{"compound": "NaBaP3O9", "space_group": "P2_12_12_1", "method": "r2SCAN+rVV10", "a [angstrom]": 5.698, "b-axis length [angstrom]": 11.010, "unit cell dimension c [angstrom]": 12.233, "lab value": "a = 5.785, b = 11.055, c = 12.278 Å (diffraction, on the paper's own axes)"}